First-principles data

1. L12 NbRh3, -3% biaxial strain parallel to (111): HISS theoretical band-gap energy 0.00 eV
2. AlMnNiRu (F-43m), uniaxial strain ∥ [001]: +1.5%: HSE06 hybrid DFT theoretical band-gap energy 0.00 eV
3. LiInTe2 (P-3m1), at 2 GPa: revTPSS theoretical band-gap energy 0.18 eV [experiment: LiInTe2 (tetragonal, I-42d) at ambient pressure: band gap = 1.5 eV (direct)]
4. As2CaSrZn (Cmc21), (100)-plane biaxial strain: +1.6%, cell clamped out of plane: HSE06 hybrid DFT theoretical band-gap energy 1.33 eV
5. P2PbTe4 (R-3m), in the PbAs2Te4 lattice: sX-LDA theoretical band-gap energy 0.40 eV
6. silica (Cc): TM theoretical band-gap energy 5.64 eV [experiment: SiO2 (amorphous, fused silica): band gap = 9.0 eV (298 K)]
7. MoSi2Zr (Pmc21): DFT-LDA theoretical band-gap energy 0.00 eV
8. Ba4Ge3HfO12 (P4/mmm): DD-RSH-CAM theoretical band-gap energy 4.57 eV
9. Ni3Sb (I4/mmm): HSE06 hybrid DFT theoretical band-gap energy 0.00 eV
10. C15 NaPt2: optB88-vdW theoretical band-gap energy 0.00 eV
11. Ba2Te2SeS (P1), +2.4% biaxial strain in the (001) plane: DSH+SOC theoretical band-gap energy 1.69 eV
12. Pb2Se3Sn (P-3m1): HISS+SOC theoretical band-gap energy 0.00 eV [experiment: Pb2Se3Sn (alloy, Fm-3m): band gap = 0.1 eV (film, doped, 2 K, infrared Landau-level magneto-spectroscopy)]
13. cobalt monosilicide (Pnma), -1.2% biaxial strain parallel to (001): HSE06 hybrid DFT theoretical band-gap energy 0.00 eV
14. Ag2BeBrI3 (Cm): r2SCAN meta-GGA theoretical band-gap energy 2.94 eV
15. Br4Cl2TeTl2 (I4/m): HSE06 hybrid DFT theoretical band-gap energy 2.94 eV
16. C5Si3TaTi (P3m1): MS2 theoretical band-gap energy 0.00 eV
17. BGeTa2 (P63/mmc): HSE06 hybrid DFT theoretical band-gap energy 0.00 eV
18. Cu2S2SeSnTeZn (Cm): HSE12 theoretical band-gap energy 0.97 eV
19. CoGeRh2Y2 (C2/m): WC theoretical band-gap energy 0.00 eV
20. Na4CsI5 (Immm): DFT (PBEsol) theoretical band-gap energy 3.34 eV
21. CNb3O2 (Amm2): optPBE-vdW theoretical band-gap energy 0.00 eV
22. CaCl8Sr3 (Pm-3m): GW (G0W0@r2SCAN) theoretical band-gap energy 7.57 eV
23. Ga2YZn2 (I4/mmm), pressure: 3 GPa: AM05 theoretical band-gap energy 0.00 eV
24. Ca4ClIN2 (R-3m), (11-20)-plane biaxial strain: +2.4%, cell clamped out of plane: HSE06 hybrid DFT theoretical band-gap energy 3.20 eV